DFT results

formula; symmetry; system; expt.; theory; result
ScAlN2; P-4m2; -; -; DFT (PBE); calculated smallest valence-to-conduction band gap at the same k-point 2.923 eV
L12 ScAl3; Pm-3m; +2.4% biaxial strain in the (111) plane; -; DFT (PBEsol); cell volume per atom 17.5 Å3/atom
TaNbC; P3m1; -; -; DFT (PBEsol); "product of resistivity and electron mean free path, averaged over directions 26.92 10⁻¹⁶ Ω m²; basal-plane resistivity scaling figure of merit (ρ0λ) 28.35 10⁻¹⁶ Ω m²; c-axis resistivity–mean free path product 24.47 10⁻¹⁶ Ω m²; νH 0.288; aggregate compressional wave velocity VP 6.041 km/s; polycrystalline shear wave velocity 3.298 km/s"
w-BN; -; strained +4.5% in shear between [1-100] and [0001]; unstrained BN (hexagonal layered, P63/mmc): band gap 6.08 eV (two-photon excitation spectroscopy); GW (G0W0@PBE); calculated VBM–CBM gap 6.66 eV